Simulation summary

Fe<sub>3</sub>Co<sub>4</sub>Ni<sub>2</sub>Si<sub>3</sub> (P-3m1) / optB88-vdW / theoretical band gap 0.00 eV
Sr<sub>2</sub>ScNbO<sub>6</sub> (I4/m), uniaxial strain ∥ [100]: +1.5% / r2SCANh / theoretical band gap 4.27 eV
AlGa<sub>3</sub>N<sub>4</sub> (P3m1), uniaxial strain ∥ [11-20]: -1.5% / GW (G0W0@PBE) / theoretical band gap 3.55 eV; vs observed: Al0.25Ga0.75N (alloy): optical gap 4.2 eV (film, nanostructure, 10 K, approximate absorption edge, waveguide layer in GaN quantum dot heterostructure, photoluminescence excitation)
CuAu-I-type PtMn, +1.5% shear, axes [100] and [001] / DFT (PBEsol) / theoretical band gap 0.00 eV; vs observed: unstrained PtMn (P4/mmm): band gap 0 eV (metallic, no gap)
ZrTiSi<sub>4</sub> (F222) / vdW-DF2 / theoretical band gap 0.00 eV
InAl<sub>2</sub>AsSb<sub>2</sub> (Cm), same cell size and shape as GaAl<sub>2</sub>AsSb<sub>2</sub> / HSE06@PBE / theoretical band gap 1.31 eV
lanthanum oxychloride (P4/nmm), same cell size and shape as YOCl / r2SCAN meta-GGA / theoretical band gap 3.86 eV
hexagonal tungsten mononitride (P-6m2), uniaxial strain ∥ [1-100]: +3.6% / r2SCAN meta-GGA / theoretical band gap 0.00 eV
hexagonal close-packed iridium, under 20 GPa / DFT (PBEsol) / theoretical band gap 0.00 eV; vs observed: Ir (fcc, Fm-3m) at ambient pressure: band gap 0 eV (a metal, no gap)
inverse perovskite lithium barium hydride / DFT-LDA / theoretical band gap 2.13 eV
ScYAl<sub>2</sub>O<sub>6</sub> (P-3m1) / WC / theoretical band gap 3.72 eV
zinc-blende aluminum arsenide / GW (G0W0@PBE) / theoretical band gap 2.09 eV; vs observed: band gap 2.16 eV (298 K)
antimony sulfide (C2/m) / GW (G0W0@PBE) / theoretical band gap 1.18 eV; vs observed: Sb2S3 (orthorhombic, Pnma): band gap 1.7 eV (300 K)
TaV2NbSi4 (Pmmm) / r2SCAN meta-GGA / theoretical band gap 0.00 eV
Li<sub>2</sub>PbO<sub>2</sub> (C2/c) / DFT (PBE) / theoretical band gap 2.38 eV
InGa3O6 (Cm) / HSE06@PBE / theoretical band gap 2.87 eV; vs observed: (In0.25Ga0.75)2O3 (alloy): band gap 4.55 eV (PLD film)
sulvanite-type copper tantalum selenide / LDA+U / theoretical band gap 1.63 eV; vs observed: band gap 2.36 eV (powder, optical measurement)
SnSi<sub>2</sub>O<sub>6</sub> (C2) / HSE06 hybrid DFT / theoretical band gap 5.24 eV
Zr<sub>2</sub>HfGeO<sub>8</sub> (Cm) / r2SCAN meta-GGA / theoretical band gap 4.12 eV
MgZnO<sub>2</sub> (R3m), (10-10) biaxial strain, ε = -1% / DFT-LDA / theoretical band gap 1.57 eV; vs observed: Mg0.5Zn0.5O (alloy): band gap 4.5 eV (film, metastable solid solution)
KLaGeO4 (P4/nmm) / HSE06 hybrid DFT / theoretical band gap 3.19 eV
Ti3NiSi4 (Pm) / DFT (PBE) / theoretical band gap 0.00 eV
magnesium sulfide (P6<sub>3</sub>mc), under 3 GPa / HSE06@PBE / theoretical band gap 4.74 eV
BST50 (Cm), +3.6% shear, axes [100] and [010] / DFT (PBE) / theoretical band gap 2.15 eV; vs observed: Ba0.5Sr0.5TiO3 (alloy, Pm-3m): optical gap 3.96 eV (film)
PbZnS<sub>2</sub> (P3m1) / mBJ / theoretical band gap 1.64 eV
cubic sodium thioantimonate, +2.25% shear, axes [001] and [110] / HSE06@PBE / theoretical band gap 2.98 eV
α-gallium nitride, +4.5% shear, axes [1-100] and [0001] / GW (G0W0@PBE) / theoretical band gap 2.94 eV; vs observed: unstrained GaN (2H, P63mc): band gap 3.4 eV
MoSn2 (P6222) / DFT (PBE) / theoretical band gap 0.16 eV
W<sub>3</sub>MoSe<sub>8</sub> (P-6m2), biaxially strained by +1% in the (0001) plane, cell otherwise fixed / rVV10 / theoretical band gap 0.75 eV
RuCuAl<sub>4</sub> (P2<sub>1</sub>/m), uniaxial strain ∥ [001]: +1.5% / r2SCAN meta-GGA / theoretical band gap 0.00 eV
silver selenide (Pn-3m), under 0.5 GPa / PW91 / theoretical band gap 1.61 eV; vs observed: Ag2Se (β, orthorhombic, P212121) at ambient pressure: band gap 0.15 eV (bulk)
InCu<sub>7</sub>O<sub>4</sub> (C2/m), biaxially strained by -3% in the (001) plane, cell otherwise fixed / DFT-LDA / theoretical band gap 0.00 eV